We ran r2SCAN on hexagonal hafnium disilicide (space group P6$_{2}$22) (cell parameters taken from VSi$_{2}$) and found that its density of states within about 0.2 eV of the Fermi energy is 0.294 states/eV per atom. Experimentally, unstrained ZnS (F-43m) has a highest zone-centre phonon of 278 cm⁻¹ (at 16 K, by Raman scattering). We ran r2SCAN on 15R-zinc sulfide (+4.5% (0001) biaxial strain) (remark: without LO-TO splitting) and found that its maximum zone-center phonon frequency (no LO-TO splitting) is 328 cm^-1. When ZnIn4P4S (space group R3m) is calculated with PET-OMat-S (machine-learned potential), the polycrystalline shear modulus in the Voigt-Reuss-Hill approximation is 29.71 GPa, the Young's modulus E in the Hill approximation is 76.20 GPa, the second-order elastic constant C$_{11}$ is 103.9 GPa, the second-order elastic constant C$_{12}$ is 38.82 GPa, the second-order elastic constant C$_{13}$ is 31.55 GPa and the second-order elastic constant C$_{33}$ is 114.0 GPa. Measurements on unstrained Fe3O4 (Fd-3m) find a saturation moment per atom of 0.586 μB (approximate). We ran PBEsol on magnetite (iron(II,III) oxide) (space group Fd-3m) (ε_[001] = -3%, uniaxial) and found that its magnetic moment is 0.86 μB per atom. When rhombohedral Cd$_{2}$Mg$_{4}$S$_{5}$Se (space group R3m) is calculated with HSE06, the heat of formation is -1.28 eV/atom. We ran r2SCAN50 on BeZnSe2 (space group P-4m2) and found that its theoretical energy gap is 5.96 eV. We ran PBEsol on tetragonal NaLaGeO$_{4}$ (space group P4/nmm) and found that its θ$_{D}$ from the mean sound velocity is 473.8 K. When orthorhombic Y$_{2}$Ir$_{2}$Zn (space group Immm) is calculated with HSE03, the density of states within about 0.2 eV of the Fermi energy is 0.429 states/eV per atom. When orthorhombic AgTaSe$_{3}$ (space group Cmcm) is calculated with PBEsol, the density of states within about 0.2 eV of the Fermi energy is 0.095 states/eV per atom, the polycrystalline shear modulus in the Voigt-Reuss-Hill approximation is 34.12 GPa, the Young's modulus E in the Hill approximation is 90.01 GPa, the Voigt-Reuss-Hill Poisson ratio ν$_{VRH}$ is 0.319, the longitudinal sound velocity v$_{l}$ (polycrystalline) is 3.888 km/s and the isotropic aggregate V$_{S}$ is 2.003 km/s. We ran HSE06 on tetragonal CaIn$_{4}$Zn$_{2}$ (space group I4/mmm) and found that its density of states within about 0.2 eV of the Fermi energy is 0.279 states/eV per atom. We ran PET-OMat-S+D3(BJ) (machine-learned potential) on orthorhombic IrPSe (space group Pmn2$_{1}$) and found that its heat of formation is -0.65 eV/atom. When rhombohedral MgSnAsSb (space group R3m) is calculated with r2SCAN+D3(BJ), the hole eff. mass (directional harmonic avg.) is 0.148 mₑ. We ran r2SCAN on hexagonal Ti$_{2}$NiPdGa$_{2}$ (space group P-6m2) (under an applied pressure of 12 GPa) (remark: without LO-TO splitting) and found that its maximum zone-center phonon frequency (no LO-TO splitting) is 345 cm^-1. We ran PBEsol on HfRh2Fe (space group P4/mmm) (remark: not the ground state) and found that its lowest zone-center optical phonon frequency (negative if imaginary) is 128.8 cm^-1. We ran PBEsol on tetragonal BaCd$_{3}$Te$_{4}$ (space group P4/mmm) and found that its density of states within about 0.2 eV of the Fermi energy is 0.437 states/eV per atom. We ran PBEsol+DMFT on RhNi2Ag3 (space group P4/mmm) (on the lattice of RhNi2Zn3) and found that its largest long-lived d-shell local moment in the paramagnetic state is 0.306 μ_B, its maximum equal-time d-shell moment is 1.185 μ_B and its quasiparticle mass enhancement factor m*/m$_{b}$ is 1.773. We ran PBEsol on Cd3MgSeTe3 (space group R3m) and found that its atomic volume is 32.3 Å³/atom. Experiment gives CaV2O6 (C2/m) a = 10.063, b = 3.674, c = 7.04 Å (powder, synchrotron X-ray diffraction, on the paper's own axes). We ran PBEsol on monoclinic calcium metavanadate (space group C2/m) (remark: doubtful) and found that its cell length a is 10.33 angstrom and its β angle of the conventional unit cell is 102.5 deg. When RbAlSbH (space group P3m1) is calculated with r2SCAN (remark: doubtful), the hole eff. mass (directional harmonic avg.) is 0.263 mₑ. When tetragonal K$_{2}$MnCl$_{4}$Br$_{2}$ (space group I4/mmm) is calculated with HSE06, the highest spin moment of any atom is 3.321 μ_B. When tetragonal Al$_{4}$SnSiTe$_{2}$ (space group I-4) is calculated with r2SCAN-L (remark: doubtful), the m$_{e}$* is 0.30 mₑ. We ran PBEsol on orthorhombic Cs$_{2}$SiP$_{2}$ (space group Ibam) and found that its ε$_{s}$ is 10.5. We ran PBEsol on hexagonal Sc$_{3}$CuIn$_{3}$Si$_{2}$ (space group P-62m) (remark: without LO-TO splitting) and found that its maximum zone-center phonon frequency (no LO-TO splitting) is 292 cm^-1. We ran r2SCAN on monoclinic Na$_{2}$HgSnS$_{3}$Te (space group Cm) and found that its heat of formation is -0.72 eV/atom. When Cs2Bi2O5 (space group P1) (-1.5% uniaxial strain along [100]) is calculated with PBEsol (remark: doubtful), the maximum distance from Cs to its first-shell neighbors is 3.628 angstrom. When triclinic SrCaSb$_{4}$ (space group P-1) (+0.5% (001) biaxial strain) is calculated with r2SCAN, the lowest zone-center optical phonon frequency (negative if imaginary) is 44.08 cm^-1. We ran PBEsol on Al4NP2As (space group P-4m2) (remark: doubtful) and found that its hole eff. mass (directional harmonic avg.) is 0.309 mₑ. We ran rVV10 on L12 NbCo$_{3}$ and found that its atomic volume is 12.2 Å³/atom. When tetragonal Ba$_{2}$Cu$_{2}$CoO$_{2}$Se$_{2}$ (space group I4/mmm) is calculated with LDA, the density of states within about 0.2 eV of the Fermi energy is 0.602 states/eV per atom, the electron spin polarization in an energy window around E$_{F}$ is -72.68 % and the highest spin moment of any atom is 1.919 μ_B. We ran r2SCAN on monoclinic ScCuSnS$_{3}$ (space group P2$_{1}$/m) and found that its theoretical lowest direct bandgap is 1.431 eV. When cubic LiMgRhH$_{6}$ (space group F-43m) is calculated with r2SCAN+SOC, the atomic volume is 7.9 Å³/atom. When orthorhombic titanium diselenide (space group Pbcn) (-1.6% (001) biaxial strain) is calculated with PBEsol, the E$_{strained}$ − E$_{unstrained}$ is 4.524 meV atom⁻¹ and the mean in-plane normal stress in the tension-positive convention is -2.212 GPa.